First-principles data

According to PET-OMAD-S (machine-learned potential), the (0001) surface of Lu [P63/mmc] (16.4 Å film) has a γ_surf of 1.20 J/m^2. According to rigid-ion Morse (force field), the MgNiO2 (11-20) surface [R-3m] (4.5 Å thin film) has a γ_surf of 2.08 J/m^2. According to DFT (r2SCAN), the S_C defect (site 1 of 3) in Zr3C2N [P-31m] (1 in every 12 substituted) has a substitution energy E_sub of -1.12 eV. At the MACE-MPA-0 (machine-learned potential) level, Ni3AgAl6 [P-3m1] shows an enthalpy of formation of -0.42 eV/atom. According to RPBE, the (100) surface of TaMo [Cmmm] (11.3 Å film) (remark: doubtful: it includes the strain energy of another functional's geometry) has a γ_surf of 3.04 J/m^2. According to DFT-PBE, the ε-Ti2N (100) surface (7.4 Å thin film) has a mean nearest-neighbour (NN) spacing of 2.045 angstrom, a separation of the film's two opposite outermost atomic planes of 6.348 angstrom and a minimum nearest-neighbour distance of 1.977 angstrom. Experiment gives GeO2 (rutile, P42/mnm) a band gap of 4.68 eV. At the hybrid DFT (HSE06) level, alpha-cristobalite GeO2 [P41212] shows a calculated band gap Eg of 5.12 eV. According to PBE+D3(BJ), the neutral Re_Mo defect (site 1 of 2) in WMo2ReS8 [Pmm2] (relative to the pure elements, supercell of 24 atoms) has a formation energy of 1.58 eV. According to DFT (LDA), the Si_P defect in γ-Ca3P2O8 (25% Si substitution) has a net magnetic moment of the simulation cell (spin only) of 0.992 Bohr magnetons and a maximum local spin moment of 0.149 Bohr magnetons. At the DFT-PBE level, the (11-20) surface of ZrNbC2 [R-3m] (8.0 Å film) shows an average DOS within approximately ±0.2 eV of the Fermi level of 0.285 states/eV per atom. According to DFT-PBE, the Ge_P defect in MgCdPCl [I212121] (1 in every 8 substituted) has an a-axis lattice constant of 5.984 angstrom, a unit cell dimension b of 6.440 angstrom, a lattice parameter c of 12.00 angstrom, an avg. dopant–NN distance (4 neighbors) of 2.653 angstrom and a lattice volume change on a per-atom basis of 2.529 %. According to rev-vdW-DF2, Ru4GeSi3 [R3] has a calculated gap between the highest occupied and lowest unoccupied levels of 0.184 eV. At the hybrid DFT (HSE06) level, the ScAlN2 (11-20) surface [P3m1] (10.0 Å thin film) shows a calculated min. direct gap of 3.261 eV. According to DFT-PBEsol, a 2D form of HfSnMoS6 has an E_vac − E_VBM of 5.74 eV. According to rev-vdW-DF2, a 2D form of WMoO4Br4 [Pm] (2L) has a mean nearest-neighbour (NN) spacing of 2.056 angstrom, a vertical distance between the top and bottom atoms of 13.39 angstrom and a mean interlayer spacing ⟨d⟩ of 8.479 angstrom. Experiment gives In5P3As2 (alloy, F-43m) a band gap of 0.93 eV (film, 4 K, photoluminescence). At the WC level, the In5P3As2 (100) surface [I-4m2] (8.6 Å thin film) shows a calculated band gap Eg of 1.06 eV.